DFT results

crystal & symmetry & system & experimental value & method & remark & result \\
\hline
LiLa₂AgO₂Te₂ & P4̄m2 & - & - & r²SCAN & - & calculated Eg 2.18 eV \\
La₂Cu₂Cd & Immm & - & - & PBEsol & - & cell length a 4.531 Å; lattice constant b 5.973 Å; c lattice constant 8.342 Å; density ρ 7.610 g/cm3; average nearest-neighbor distance 2.775 Å \\
RbNiO₆I & P312 & P = 6 GPa & - & PBEsol+U & - & directionally averaged hole effective mass (harmonic mean) 3.684 m_0 \\
Rb2PtF5 & P4/mmm & - & - & PET-MAD-S 1.6 (machine-learned potential) & - & Hill-averaged shear modulus GH 13.66 GPa; isotropic Young's modulus in the Voigt–Reuss–Hill (VRH) scheme 35.09 GPa; C11 39.26 GPa; C12 7.72 GPa; C13 10.79 GPa; C33 149.4 GPa \\
C₆H₉N₃S₂ & P2₁ & (001) biaxial strain, ε∥ = +3%, ε⊥ = 0 & - & rVV10 & - & average nearest-neighbor distance 1.186 Å; minimum first-shell distance around C 1.084 Å; maximum first-shell C–neighbour separation r_max 1.696 Å \\
MnNi₅ & P6̄2m & -0.75% biaxial strain parallel to (0001) & - & HSE06 & - & N(E) within ~0.2 eV of EF 0.368 states/eV per atom; spin polarisation near the Fermi level -36.56 %; maximum local spin moment 4.023 μB \\
Ca₃LaNP₂ & Immm & - & - & MACE-MPA-0+D3(BJ) (machine-learned potential) & - & frequency of the lowest Γ-point optical mode (negative values denote imaginary frequencies) 30.70 1/cm \\
Ba₃ZrSn₂O₉ & P4/mmm & P = 3 GPa & - & PBEsol & - & directionally averaged hole effective mass (harmonic mean) 1.786 m_0 \\
Al₂GaP₂As & I4mm & +1% biaxial strain parallel to (110) & - & HSE03 & - & N(E) within ~0.2 eV of EF 0.349 states/eV per atom \\
Cs₂SrS₂O₈ & R3̄m & - & - & DD-RSH-CAM & - & calculated min. direct gap 10.16 eV \\
C18H8N4O2 & C2/m & - & - & HSE06+D3(BJ) & without LO-TO splitting & highest optical phonon frequency at Γ 3217 1/cm \\
C8H20AsLiO4 & C2/c & at 12 GPa & - & r2SCAN+D3(BJ) & - & net magnetic moment μ 0.06 μ_B/atom \\
CuRuAl₁₂ & R3̄ & - & - & MACE-MPA-0 (machine-learned potential) & - & volume per atom 15.4 Å³ per atom \\
alpha-WCl₆ & - & - & - & r2SCAN+D3(BJ) & doubtful & directionally averaged hole effective mass (harmonic mean) 3.084 m_0 \\
LuBr3 & P63/m & - & - & MS0 & doubtful & electron band mass 1.07 m_0 \\
CaTl₂Se₂O₈ & R3̄m & lattice parameters set to SrTl₂Se₂O₈ values & - & HSE06 & - & electron band mass 1.12 m_0 \\
Y₃Sc₃Al₂N₈ & R3m & - & - & PET-OMAD-S (machine-learned potential) & - & frequency of the lowest Γ-point optical mode (negative values denote imaginary frequencies) 65.58 1/cm \\
Zr₄Ti₄Ag₃Au & I4mm & - & - & SevenNet-l3i5 (machine-learned potential) & - & C44 38.49 GPa; Poisson's ratio νH in the Hill approximation 0.373; isotropic aggregate VP 4.502 km/s; polycrystalline transverse sound velocity 2.026 km/s; Debye temperature (elastic) 253.2 K \\
VWMoSe₆ & P3m1 & - & - & PBEsol+SOC & - & net magnetic moment μ 0.09 μ_B/atom \\
PbGe₃C₂ & P3m1 & (112̄0) biaxial strain, ε∥ = -2.25%, ε⊥ = 0 & - & HSE06 & - & N(E) within ~0.2 eV of EF 0.081 states/eV per atom \\
Rh & - & -1% [110] uniaxial strain & unstrained Rh (Fm-3m): volume = 13.75 Å³/atom (diffraction) & CHGNet 0.3.0 (machine-learned potential) & - & volume per atom 14.2 Å³ per atom \\
B8P6SbAs & Amm2 & -3.6% uniaxial strain along [001] & - & GW (G0W0 from r2SCAN) & - & calculated min. direct gap 1.367 eV \\
CdZn₂S₃ & P3m1 & - & - & MACE-MPA-0 (machine-learned potential) & - & bulk modulus B0 61 GPa \\
Pt3NiS8 & R-3m & +2.4% biaxial strain in the (10-10) plane, other dimensions held & - & OFR2 & - & calculated Eg 0.37 eV \\